Compound  Space group  System  measured  Theory  Remark  Result
trigonal SrCd₂As₂  P-3m1, no. 164  +1.6% uniaxial strain along [0001], other dimensions held  -  SevenNet-0 (machine-learned potential)  -  ΔE vs. the undeformed cell 1.337 meV/atom; σ (uniaxial, tension positive) 0.993 GPa
rhombohedral Ta₂WB₆  R-3m, no. 166  -2% uniaxial strain along [11-20]  -  r2SCAN meta-GGA  -  calculated bandgap energy 0.00 eV
monoclinic MgCd₃Hf₄N₈  C2, no. 5  -  -  HSE06 hybrid DFT  -  volume 15.1 Å³/atom
monoclinic C₂H₈MnN₂O₄Te₂  P2₁/c, no. 14  at 8 GPa  -  rVV10  -  net magnetization 0.26 μ_B/atom
monoclinic Pb₆Cd₄Se₄TeS₅  Pm, no. 6  -  -  SevenNet-0 (machine-learned potential)  -  volume 27.0 Å³/atom
Ca2Ni2Cu  Immm  -  -  r2SCAN meta-GGA  without LO-TO splitting  maximum zone-center phonon frequency (no LO-TO splitting) 226 cm^-1
rhombohedral Hf₃MoN₃  R3m, no. 160  at 1.5 GPa  -  r2SCAN meta-GGA  -  relative volume change -0.668 %
cubic BeHg₃S₄  P-43m, no. 215  +2.4% biaxial strain in the (001) plane, other dimensions held  -  PET-OMat-S (machine-learned potential)  -  ΔE vs. the undeformed cell 9.653 meV/atom; mean in-plane stress σ_∥ (positive = tensile) 2.674 GPa
monoclinic ordered Si₀.₅Ge₀.₅O₂  P2₁/c, no. 14  on the lattice of TiGeO4  -  DFT (PBEsol)  -  electron effective mass 0.22 mₑ
CoPtNi2Ag4  I4mm  -  -  HISS  -  net magnetization 0.55 μ_B/atom
triclinic NbVPt₁₄  P-1, no. 2  -  -  r2SCAN meta-GGA  -  ρ 19.62 g/cc; average nearest-neighbor distance 2.721 angstrom; unit cell dimension a 4.835 angstrom; cell parameter along the b axis 7.323 angstrom; lattice constant c 7.379 angstrom; V-site bond length averaged over the 12 nearest neighbours 2.743 angstrom
orthorhombic La₂Hg₆SiGe  Amm2, no. 38  -  -  SG4  -  DOS near E_F (about ±0.2 eV) 0.323 states/eV per atom
rhombohedral Hg₂Mg₅S₄Se₃  R3m, no. 160  +1.5% biaxial strain in the (11-20) plane  -  DFT (PBEsol)  doubtful: the gap is so narrow that the bands may be inverted  electron effective mass 0.10 mₑ
211 MAX phase Ti₂AlC  -  +1.5% biaxial strain in the (10-10) plane  -  r2SCAN meta-GGA  -  DOS near E_F (about ±0.2 eV) 0.328 states/eV per atom; ΔE vs. the undeformed cell 6.570 meV/atom; mean in-plane stress σ_∥ (positive = tensile) 4.922 GPa
tetragonal La₂CoPtC  P4/mmm, no. 123  on the lattice of La2CoAuC  -  DFT (PBEsol)  -  Debye temperature Θ_D from the average sound velocity 246.8 K
orthorhombic MgSiO₃  Pbca, no. 61  +3% shear strain between [010] and [001]  -  PET-OMat-S (machine-learned potential)  -  ΔE vs. the undeformed cell 2.081 meV/atom; shear stress σ_s 2.060 GPa
rhombohedral MgTi₃Cu₄  R-3m, no. 166  -  -  EAM (force field)  -  Hill shear modulus 29.75 GPa; Young's modulus (Voigt–Reuss–Hill average) 81.72 GPa; stiffness matrix element C11 183.9 GPa; stiffness matrix element C12 86.09 GPa; stiffness matrix element C13 66.70 GPa; stiffness matrix element C33 166.8 GPa
XeC2O4F2  C2/m  -3% biaxial strain in the (100) plane  -  rVV10  -  ΔE vs. the undeformed cell 1.431 meV/atom; mean in-plane stress σ_∥ (positive = tensile) -0.446 GPa
monoclinic C₁₄H₂₀CuF₁₂N₂O₂  P2/c, no. 13  -  a = 12.078 Å (single crystal, 295 K, single-crystal X-ray diffraction, on the paper's own axes)  HSE06+D3  -  unit cell dimension a 11.83 angstrom; cell parameter along the b axis 6.822 angstrom; lattice constant c 13.98 angstrom; ρ 1.839 g/cc; average nearest-neighbor distance 1.201 angstrom; β angle of the conventional unit cell 120.2 °
triclinic C₂₀H₁₆Br₂  P-1, no. 2  at 4.5 GPa  -  HSE06+D3  -  calculated lowest direct band-gap energy E_dir 4.090 eV
tetragonal YSi₂  -  -  -  DFT-LDA  -  DOS near E_F (about ±0.4 eV) 0.428 states/eV per atom
orthorhombic NiAgCuAl  Pmmm, no. 47  +2% biaxial strain in the (001) plane  -  EAM (force field)  doubtful: it relaxed to a cell whose proportions differ from the given one's by over 8%  volume 14.7 Å³/atom
rhombohedral KSc₂NbO₆  R3, no. 146  -  -  DFT (PBEsol)  doubtful  electron effective mass 3.02 mₑ
In5AlN4P2  P3m1  -  -  HSE06 hybrid DFT  doubtful: it includes the strain energy of another functional's geometry  heat of formation -0.06 eV/atom
TaPd  R-3m  -  -  SevenNet-0 (machine-learned potential)  -  volume 16.7 Å³/atom
monoclinic Mn₂Au₄Cu₃  C2/m, no. 12  -  -  DFT (PBEsol)  -  DOS near E_F (about ±0.2 eV) 0.326 states/eV per atom; spin polarization near the Fermi level -6.31 %; maximum site-projected spin moment 3.849 μB
monoclinic C₄H₁₀F₄SiS₂  P2₁/c, no. 14  -  -  r²SCAN+D3(BJ)  -  heat of formation -0.95 eV/atom
orthorhombic Fe₅Ge₂  Ibam, no. 72  -1% biaxial strain in the (001) plane  -  SevenNet-0 (machine-learned potential)  -  ΔE vs. the undeformed cell 1.122 meV/atom; mean in-plane stress σ_∥ (positive = tensile) -1.407 GPa
hexagonal SrAl₂P₂  P6₃/mmc, no. 194  -  -  LAK  -  heat of formation -0.83 eV/atom
tetragonal KGdTe₄  P4/nbm, no. 125  -  -  r2SCAN meta-GGA  -  maximum site-projected spin moment 7.095 μB
PtAuO2  P2/m  -  -  SevenNet-l3i5 (machine-learned potential)  -  K_0 106 GPa
rhombohedral ZnAl₄As₄S  R3m, no. 160  -  -  r2SCAN meta-GGA  -  harmonic average of the effective mass of holes over crystal directions 0.338 mₑ; Hill shear modulus 42.77 GPa; Young's modulus (Voigt–Reuss–Hill average) 107.8 GPa; stiffness matrix element C11 140.0 GPa; stiffness matrix element C12 46.13 GPa